[DFT-r2SCAN] trigonal Ca4Ti2Ta3N9 (space group No. 164): theoretical electronic band gap = 0.00 eV
[G0W0 with spin-orbit coupling] rhombohedral TlBa2NbO6 (space group No. 148): theoretical electronic band gap = 3.92 eV
[DFT-HSE06] Na2BeF4 (space group Ama2): theoretical electronic band gap = 9.06 eV
[DFT-PBEsol] monoclinic MgPdCu2AuBi (space group No. 8): theoretical electronic band gap = 0.00 eV
[rev-vdW-DF2] orthorhombic CaGeBi (space group No. 63): theoretical electronic band gap = 0.00 eV
[DFT-HSE06] triclinic Bi2O2(TeO3) (space group No. 1): theoretical electronic band gap = 3.16 eV [lab value: Bi2O2(TeO3) (Aem2): band gap = 3.21 eV]
[r2SCAN+rVV10] orthorhombic LiAlSiS4 (space group No. 20): theoretical electronic band gap = 2.94 eV
[DFT-HSE06] orthorhombic Gd2W2MoO12 (space group No. 19): theoretical electronic band gap = 5.86 eV
[DFT-HSE06] trigonal GaBCH3F3 (space group No. 164): theoretical electronic band gap = 5.99 eV
[DFT-HSE06] DyTa7O19 (space group P-6c2) (remark: 4f levels left out): theoretical electronic band gap = 4.84 eV
[DFT-HSE06] orthorhombic Zn2Pt2SnO8 (space group No. 36): theoretical electronic band gap = 3.07 eV
[DFT-HSE06] IrPS (space group Pca21): theoretical electronic band gap = 2.56 eV
[DFT-HSE06] tetragonal CuBO2 (space group No. 119): theoretical electronic band gap = 3.07 eV
[DFT-HSE06] Li2HfTiRhIrGeSi (space group R3m): theoretical electronic band gap = 1.99 eV
[DFT-HSE06] TlBaGaTe5 (space group I4/mcm): theoretical electronic band gap = 0.24 eV
[DFT-HSE06] rhombohedral ZnGaAsS (space group No. 160): theoretical electronic band gap = 1.85 eV
[DFT-HSE06] tetragonal La2Hf2O5S2 (space group No. 139): theoretical electronic band gap = 3.28 eV
[HSE06+D3] hexagonal SiP (space group No. 194): theoretical electronic band gap = 0.39 eV [lab value: SiP (Cmc21): band gap = 1.71 eV]
[DFT-HSE06] trigonal CaZnGaSi5As2 (space group No. 164): theoretical electronic band gap = 0.91 eV
[HSEsol] triclinic MgCd5Si6P12 (space group No. 1): theoretical electronic band gap = 2.30 eV
[DFT-HSE06] triclinic Mg4(NO3)(OH)5F2 (space group No. 1): theoretical electronic band gap = 5.20 eV
[DFT-HSE06] Cu2SiO3 (space group Cmcm): theoretical electronic band gap = 3.29 eV
[DFT-r2SCAN] tetragonal ScZrPd6 (space group No. 123): theoretical electronic band gap = 0.00 eV
[DFT-HSE06] orthorhombic Ba2LaAs2Cl (space group No. 59): theoretical electronic band gap = 0.87 eV
[DFT-HSE06] monoclinic BiSbAsTe3SI (space group No. 6): theoretical electronic band gap = 0.93 eV
[DFT-HSE06] 2H-LiTaSe2: theoretical electronic band gap = 1.03 eV
[HSE06+D3] rhombohedral Na4Sn2Sb2IBr (space group No. 160): theoretical electronic band gap = 1.31 eV
[HSEsol] rhombohedral LuBi3O6 (space group No. 146): theoretical electronic band gap = 3.29 eV
[DFT-HSE06] BiMgSbO6 (space group P42nm): theoretical electronic band gap = 1.78 eV
[DFT-HSE06] orthorhombic CsSbTeO6 (space group No. 74): theoretical electronic band gap = 2.62 eV
[DFT-HSE06] IrSi2 (space group Cmce): theoretical electronic band gap = 0.00 eV
[DFT-r2SCAN] orthorhombic Rh2Pt (space group No. 71): theoretical electronic band gap = 0.00 eV